C10H7O5W (P-1): calculated and measured properties

Volume: calculated: r2SCAN+rVV10 10.3 Å³/atom | expt.: 11.00 Å³/atom (293 K, diffraction)